DFT results

According to LDA, BaCuSn(010) (space group C2/m) (8.7 Å slab) has a density of electronic states g(E) within roughly 0.2 eV on either side of the Fermi level of 0.523 states/eV per atom. At the TPSSh level, ordered Cd0.8Zn0.2Te (space group Cm) shows a calculated maximum bandgap in the neighbourhood of the Fermi energy of 1.558 eV and a calculated HOMO-LUMO energy gap ΔEHL of 1.558 eV. Experimentally, Cd0.8Zn0.2Te (alloy, F-43m) has a band gap of 1.57 eV (300 K, optical transmission cut-on). According to r2SCAN+SOC, PdCuAl2 (space group Fm-3m) has a density of electronic states g(E) within roughly 0.2 eV on either side of the Fermi level of 0.197 states/eV per atom and an average band velocity magnitude at EF of 12.34 10⁵ m/s. At the MACE-MPA-0 (machine-learned potential) level, the (001) surface of SrLaCo (space group Cmcm) (9.8 Å film) shows a surface formation energy of 0.44 J/m2. At the rev-vdW-DF2 level, Sr2AuN (space group R-3m) shows a mean atomic volume of 24.5 Å^3/atom. When Sr2AuN (Cmcm) is measured, the volume is 23.61 Å³/atom (diffraction). According to r²SCAN, a substitutional Lu impurity at the Y site (Lu_Y) (next to 3 S and 3 Se) in Y8CSe3S4 (space group R-3m) (1 out of 16) has a lattice parameter a of 7.918 Å, a c lattice constant of 19.14 Å, an average nearest-neighbor distance at the 6-coordinate dopant site of 2.745 Å and a change in cell volume per atom of -0.557 %. According to r²SCAN, a substitutional Cr impurity at the Al site (Cr_Al) in B1 AlN (1 out of 27) has a calculated maximum bandgap in the neighbourhood of the Fermi energy of 3.303 eV and a calculated HOMO-LUMO energy gap ΔEHL of 3.303 eV. When undoped AlN (phase not stated) is measured, the band gap is 6.2 eV (extrapolated to 0 K, Varshni fit). According to rev-vdW-DF2, Ba2SnPbRh2Ge4 (space group Amm2) has a density of electronic states g(E) within roughly 0.4 eV on either side of the Fermi level of 0.439 states/eV per atom. At the mBEEF level, a substitutional Ag impurity at the Pt site (Ag_Pt) (10-fold site) in Pt8Al2Si (space group P-1) (1 out of 24) shows a density of electronic states g(E) within roughly 0.4 eV on either side of the Fermi level of 0.411 states/eV per atom. At the r2SCAN+D3(BJ) level, a neutral Se-site vacancy (V_Se) (next to 2 Sn and 1 Ta) in ZrTaSn2Se8 (space group P2/m) (cell size N_atoms = 36) shows a density of electronic states g(E) within roughly 0.4 eV on either side of the Fermi level of 0.168 states/eV per atom. At the HSE06 level, Sc4RuCu2Ga (space group R-3m) (remark: doubtful: it includes the strain energy of another functional's geometry) shows a formation energy per atom of -0.55 eV/atom. According to PBEsol, Sn2SbSe4(100) (space group Fdd2) (10.4 Å slab) has an E_vac − EF of 5.15 eV. At the PBEsol+D3 level, a substitutional Bi impurity at the Se site (Bi_Se) (next to 4 Zn) in ordered Cd0.5Zn0.5S0.25Se0.75 (space group P3m1) (1 out of 12) (remark: doubtful: the moment doesn't fit the electron count, so bands are partly filled on this k-mesh) shows a net spin magnetization integrated over the cell of 0.556 μ_B and a max. atomic spin moment ms of 0.114 μ_B. At the r²SCAN level, Ni substituting for Cu (site 9 of 10) in AgCu19 (space group P-1) (1 in 38) shows a density of electronic states g(E) within roughly 0.4 eV on either side of the Fermi level of 0.300 states/eV per atom. According to PBEsol, CaAs2(010) (space group Pnma) (9.4 Å slab) has a conduction band minimum below the vacuum level of 3.41 eV. At the WC level, a substitutional Co impurity at the Ge site (Co_Ge) in stannite-type Cu2ZnGeS4 (1 out of 4) (remark: doubtful: the moment doesn't fit the electron count, so bands are partly filled on this k-mesh) shows a net spin magnetization integrated over the cell of 2.114 μ_B and a max. atomic spin moment ms of 1.716 μ_B.